## rock-salt GaAs (Fm-3m)
GFN1-xTB (tight binding) results
bulk modulus B: 68 GPa
experiment: GaAs (cubic, F-43m): bulk modulus 75 GPa

## rhombohedral Pt₃CoAl₄ (#146)
PET-OMat-S (machine-learned potential) results
bulk modulus B: 175 GPa

## monoclinic Cd₄S₃Te (#8)
Stillinger-Weber (force field) results
bulk modulus B: 56 GPa

## Cd7HgSe8 (P3m1)
Stillinger-Weber (force field) results
bulk modulus B: 53 GPa

## monoclinic SnTiWTe₆ (#8)
PET-OMat-S (machine-learned potential) results
bulk modulus B: 16 GPa

## orthorhombic hafnium germanate (#30)
MACE-MPA-0 (machine-learned potential) results
remark: doubtful: it relaxed to a cell whose proportions differ from the given one's by over 8%
bulk modulus B: 230 GPa
experiment: HfGeO4 (I41/a): bulk modulus 242 GPa (high-pressure angle-dispersive powder X-ray diffraction)

## Ta3Nb3In2 (Pmm2)
MACE-MPA-0 (machine-learned potential) results
bulk modulus B: 115 GPa

## rock-salt mercuric selenide (#225)
DFT (PBEsol) results
bulk modulus B: 73 GPa
experiment: HgSe (F-43m): bulk modulus 48.3 GPa

## cubic SrSnO3 (Pm-3m)
DFT (PBEsol) results
bulk modulus B: 156 GPa

## monoclinic W₄MoC₅ (#8)
MACE-MPA-0 (machine-learned potential) results
bulk modulus B: 465 GPa

## tetragonal Fe₄Mn (#139)
PET-OMat-S (machine-learned potential) results
bulk modulus B: 165 GPa

## cubic Sc₃BTl (#221)
MACE-MPA-0 (machine-learned potential) results
bulk modulus B: 61 GPa

## orthorhombic PdNi₂ (#71)
MEAM (force field) results
bulk modulus B: 188 GPa

## rhombohedral In₂CN (#166), at the lattice parameters of Sc₂CN
DFT (PBE) results
bulk modulus B: 230 GPa

## cubic scandium monophosphide (#225)
DFT (LDA) results
bulk modulus B: 111 GPa

## tetragonal CaAl₂HfO₆ (#123)
MACE-MPA-0 (machine-learned potential) results
bulk modulus B: 190 GPa